Simulation summary

Within PBEsol, NaNCO (R3m) (under biaxial strain of +1.5% in the (0001) plane, other dimensions fixed) is found to have a CBM effective mass of 0.65 m_e.
α-Zr2N2S (biaxial ε_∥ = +2%, (0001) plane) was studied in mBJ, where its CBM effective mass equals 0.49 m_e.
magnesium oxide (MgO) (Fm-3m) was studied in PBE, where its CBM effective mass equals 0.34 m_e.
Within PBEsol, AlB2N2P (I-4m2) is found to have a CBM effective mass of 0.33 m_e.
SrGaGeH (P3m1) was studied in PBE, where its CBM effective mass equals 0.03 m_e.
Measurements on AlSb (F-43m) find an electron mass of 0.3 m_e (mean value). Within PBE, wurtzite aluminum antimonide (P6_3mc) is found to have a CBM effective mass of 0.15 m_e.
cesium strontium chloride (CsSrCl3) (Pm-3m) (same cell size and shape as CsCdCl3) was studied in mBJ, where its CBM effective mass equals 0.62 m_e.
Na4H3Cl (Pm-3m) was studied in LDA, where its CBM effective mass equals 0.44 m_e.
ScAlN2 (R3m) (-1.6% uniaxial strain parallel to [1-100]) was studied in LDA (remark: doubtful: the k-points may have missed a band edge, or a crossing of bands), where its CBM effective mass equals 1.51 m_e.
Within PBEsol, Na4IF3 (Pm-3m) is found to have a CBM effective mass of 0.45 m_e.
GaAl3N4 (I-42m) (biaxial ε_∥ = -3%, (100) plane) was studied in GLLB-SC, where its CBM effective mass equals 0.34 m_e.
cubic perovskite cesium cadmium fluoride was studied in rSCAN, where its CBM effective mass equals 0.42 m_e.
ScGaN2 (R3m) (same cell size and shape as ScInN2) was studied in PBEsol, where its CBM effective mass equals 0.17 m_e.
Within PBE, ScAlGaN3 (P3m1) is found to have a CBM effective mass of 0.48 m_e.
Within PBEsol, CsLaS2 (R-3m) is found to have a CBM effective mass of 0.55 m_e.
Within r2SCAN+D4, K3Na5S4 (P-43m) is found to have a CBM effective mass of 0.34 m_e.
Within PBE, InAlN2 (P3m1) is found to have a CBM effective mass of 0.16 m_e.
Within PBEsol, InGa2AlAs4 (P-4m2) is found to have a CBM effective mass of 0.03 m_e.
Within revTPSS, GaAl2BN4 (I-42m) (biaxial ε_∥ = +0.8%, (100) plane) is found to have a CBM effective mass of 0.39 m_e.
MgHgS2 (P-4m2) (-3% [001] uniaxial strain, lateral dimensions fixed) was studied in RPBE+SOC, where its CBM effective mass equals 0.18 m_e.
Li8PbO6 (R-3) was studied in LDA, where its CBM effective mass equals 0.71 m_e.
Within PBE, cubic BAs (F-43m) (+3% biaxial strain in the (001) plane, other dimensions held) is found to have a CBM effective mass of 0.31 m_e.
Within GLLB-SC, MgZnSSe (Pmm2) (biaxial ε_∥ = +1.6%, (010) plane) is found to have a CBM effective mass of 0.22 m_e.
cristobalite-type BPO4 (I-4) (at 3 GPa) was studied in PBEsol, where its CBM effective mass equals 0.57 m_e.
Within WC, KYS2 (R-3m) is found to have a CBM effective mass of 0.55 m_e.
Within PBE, rock-salt RbBr (Fm-3m) is found to have a CBM effective mass of 0.39 m_e.
Experimentally, unstrained SiC (zincblende, F-43m) has an electron mass of 0.31 m_e. zinc-blende silicon carbide (-1.2% uniaxial strain parallel to [110]) was studied in PBEsol, where its CBM effective mass equals 0.29 m_e.
HfSnS4 (I-4) was studied in PBEsol, where its CBM effective mass equals 0.61 m_e.
Within r2SCAN, B1 lithium chloride (biaxial ε_∥ = +2.4%, (001) plane) is found to have a CBM effective mass of 0.46 m_e.
Experimentally, AlAs (F-43m) at ambient pressure has an electron mass of 0.71 m_e (low temperature). B3 aluminum arsenide (under 1 GPa pressure) was studied in r2SCAN, where its CBM effective mass equals 0.31 m_e.
In experiments on unstrained ZnS (P63mc), the electron mass is 0.28 m_e (experimental value quoted from Madelung's 1992 compilation). Within r2SCAN, wurtzite zinc sulfide (P6_3mc) (under biaxial strain of -3% in the (0001) plane, other dimensions fixed) is found to have a CBM effective mass of 0.21 m_e.
Mg2ZnO3 (I4/mmm) (biaxial ε_∥ = +1.5%, (001) plane) was studied in PBEsol, where its CBM effective mass equals 0.29 m_e.